Simulation summary

At the HSE06 level, V2MoSi2 (space group P4/mbm) (in the Ta2MoSi2 lattice) shows a density of states within about 0.2 eV of the Fermi energy of 0.565 states/eV per atom, a shear modulus (VRH average) of 88.05 GPa, an aggregate Young's modulus Y (VRH) of 213.2 GPa, a C11 of 285.3 GPa, a C12 of 101.9 GPa and a C13 of 53.08 GPa.
At the MN12-SX level, ScBiO4 (space group Cmmm) (+1% biaxial (010) strain at constant perpendicular cell length) shows a photon energy at which the absorption coefficient reaches 10 μm⁻¹ of 3.278 eV, a R(589 nm) of 15.42 %, a n(589 nm) of 2.293, an extinction coefficient k at 589 nm of 0.002, a n(193 nm) of 2.162 and an extinction coefficient k at 193 nm of 0.567.
At the r2SCAN+D3(BJ) level, C16H10O4S10 (space group P-1) shows a lowest Γ-point phonon frequency excluding acoustic modes (imaginary reported as negative) of 28.65 cm-1.
According to PET-MAD-S 1.6 (machine-learned potential), PdPtB (space group Fdd2) has a shear modulus (VRH average) of 39.07 GPa, an aggregate Young's modulus Y (VRH) of 109.3 GPa, a frequency of the highest optical mode at Γ in the computed cell of 676.5 cm-1, a relative energy E_rel (reference: Pmn21 ordering) of -6.915 meV/atom, a VRH Poisson's ratio of 0.398 and a v_L (polycrystal) of 4.162 km/s.
At the SevenNet-0 (machine-learned potential) level, Tl2PdF3Cl (space group Amm2) (remark: without LO-TO splitting) shows a highest phonon wavenumber at q = 0 (without LO–TO splitting) of 471 cm-1.
According to r2SCAN, AgCd2GaS4 (space group Pmn21) (-2.4% uniaxial strain along [001]) has a unit-cell parameter a of 8.239 Å, a b-axis lattice constant of 6.986 Å, a unit-cell edge length c of 6.475 Å, a theoretical density of 4.729 g/cc, a mean nearest-neighbour distance of 2.374 Å and a shortest bond length from Ag to its first coordination sphere of 2.554 Å. In experiments on AgCd2GaS4 (Pmn21), a = 8.139, b = 6.939, c = 6.601 Å (293 K, diffraction, on the paper's own axes). In experiments on unstrained AgCd2GaS4 (orthorhombic, Pmn21), the density is 4.7557 g/cm³ (X-ray density).
At the SCAN level, BaPbTi2O6 (space group Amm2) (+1.6% uniaxial strain parallel to [010]) shows a computed E_g of 2.7 eV.
At the PBEsol level, Eu2H3Cl (space group P-3m1) (+0.8% biaxial strain in the (0001) plane) shows a volume per atom of 15 Å³/atom.
According to EAM (force field), Co6PtNi5 (space group Immm) has a shear modulus (VRH average) of 68.25 GPa, an aggregate Young's modulus Y (VRH) of 182.1 GPa, a VRH Poisson's ratio of 0.334, a v_L (polycrystal) of 5.137 km/s, an isotropic aggregate V_S of 2.563 km/s and a θ_D from the mean sound velocity of 382.4 K.
According to MVS, Gd2MoO6 (space group I-42m) has a total magnetic moment per atom of 1.6 μB/atom.
At the r2SCAN+rVV10 level, ZrTiPd2Si2 (space group R3m) (+1.6% (11-20) biaxial strain) shows a volume per atom of 18 Å³/atom.
According to HSE06, In3Al2As2Sb3 (space group Cm) (-1% (001) biaxial strain) has a volume per atom of 30 Å³/atom.
According to r2SCAN, Co5Au (space group Cmmm) has a volume per atom of 12 Å³/atom.
According to r2SCAN+rVV10, NiAs-type IrSn (space group P63/mmc) (at 12 GPa) has a density of states within about 0.2 eV of the Fermi energy of 0.336 states/eV per atom and a ⟨v_F⟩ of 8.970 10⁵ m/s.
According to PET-OMat-S (machine-learned potential), Ni2FeGaN (space group P4/mmm) has a bulk modulus of 200 GPa.
According to r2SCAN, V2GaS4 (space group Fd-3m) (remark: not the ground state; doubtful: the average over energy may be far from the value at the Fermi level itself, and can even change the other way) has a density of states within about 0.4 eV of the Fermi energy of 0.626 states/eV per atom.
At the MACE-MPA-0 (machine-learned potential) level, HfTi3Se8 (space group C2/m) shows a lowest Γ-point phonon frequency excluding acoustic modes (imaginary reported as negative) of 41.31 cm-1.
At the AM05 level, Cu3Ag (space group I4/mmm) shows a density of states within about 0.2 eV of the Fermi energy of 0.281 states/eV per atom and a ⟨v_F⟩ of 11.27 10⁵ m/s.
According to r2SCAN+D3(BJ), hexagonal molybdenum phosphide (+2% (11-20) biaxial strain) has a density of states within about 0.2 eV of the Fermi energy of 0.372 states/eV per atom, a ⟨v_F⟩ of 6.401 10⁵ m/s, a ΔE vs. the undeformed cell of 17.44 meV/atom and a direction-averaged in-plane stress σ_ip (positive for tension) of 9.605 GPa.
At the r2SCAN+rVV10 level, Ca2RuRhO6 (space group C2/m) shows a computed E_g of 0.0 eV.
According to PET-MAD-S 1.6 (machine-learned potential), ordered Sn0.5Ge1.5C3 (space group Imm2) has a ΔH_f of 0.8 eV per atom.
At the MS-B86bl level, TiCrP (space group P-62m) shows a computed E_g of 0.0 eV.
At the PBEsol level, ScNaSnS4 (space group Imma) shows a bulk modulus of 54 GPa.
At the mBEEF level, Ir3Te2 (space group R32) shows a density of states within about 0.2 eV of the Fermi energy of 0.651 states/eV per atom.